DFT results

## Mg-Sc-Au compound MgSc<sub>2</sub>Au (Fm-3m, No. 225)
PBEsol results
lowest optical phonon frequency at Γ (imaginary shown as negative): 78.81 cm-1

## 8H-SiC, 6 GPa
PBEsol results
lowest optical phonon frequency at Γ (imaginary shown as negative): 109.6 cm-1
mean high-frequency relative permittivity: 7.098
long-wavelength index of refraction (isotropic average): 2.664
n<sub>e</sub> − n<sub>o</sub>: 0.040
measured: SiC (8-layer polytype, P63mc): size of the birefringence = 0.0377 (doped, at 584 nm, interference fringes in a prism); SiC (phase not stated) at ambient pressure: refractive index = 2.68 (average); SiC (α) at ambient pressure: electronic permittivity = 6.7 (from n squared)

## HfTiSi (hafnium titanium silicide) (P-62m, No. 189)
HSE06 results
theoretical VBM–CBM gap: 0.00 eV

## CaAu<sub>2</sub>SiS<sub>4</sub> (Pmn2<sub>1</sub>, No. 31)
r2SCAN+SOC results
theoretical VBM–CBM gap: 2.17 eV